Experimentally, unstrained AgSbS2 (miargyrite, C2/c) has a band gap of 1.7 eV. According to PBE0@PBE, alpha-AgSbS2 (C2/c) (under uniaxial strain of +1.5% in the [001] direction, other dimensions fixed) has a theoretical electronic band gap of 2.8 eV.

In experiments on SnO2 (rutile, P42/mnm), the band gap is 3.8 eV (powder, UV-vis-NIR diffuse reflectance). At the B3LYP level, SnO2 (I-42d) shows a theoretical electronic band gap of 4.1 eV.

At the HSE06+D3(BJ) level, ordered Mg2Hf0.5Ti0.5O4 (C2/m) shows a theoretical electronic band gap of 4.7 eV.

At the PBE+D3(BJ) level, HgCd7S6Te2 (P3m1) (-1% biaxial strain in the (0001) plane) shows a theoretical electronic band gap of 0.0 eV.

At the PBEsol level, ordered Hf0.25Zr0.25Ti0.5S2 (Cmm2) (+1% biaxial strain parallel to (001)) (remark: doubtful: the gap is so narrow that the bands may be crossed or inverted) shows a theoretical electronic band gap of 0.1 eV.

According to WC, TiTaC2 (R-3m) has a theoretical electronic band gap of 0.0 eV.

According to revTPSS, AgHg (P2_13) has a theoretical electronic band gap of 0.0 eV.

In the lab, WSSe (P3m1) shows an optical gap of 1.84 eV (film, 1 layer, photoluminescence band centre). At the GFN1-xTB (tight binding) level, WSSe (P-3m1) (+1.5% uniaxial strain along [11-20]) shows a theoretical electronic band gap of 1.5 eV.

According to GW (G0W0 from PBE), AsTaO4 (Cmmm) (initial space group P-1) has a theoretical electronic band gap of 1.9 eV.

At the revTPSS level, an ultrathin sheet of ordered GeS0.5Se0.5 (+1.2% in-plane biaxial strain) shows a theoretical electronic band gap of 1.6 eV.

According to GW (G0W0 from PBE), PbTiO3 (Amm2) (+2% biaxial strain parallel to (001)) has a theoretical electronic band gap of 4.1 eV.

According to revTPSS, an ultrathin sheet of ordered SiAs0.5P0.5 (+2% in-plane biaxial strain) has a theoretical electronic band gap of 1.7 eV.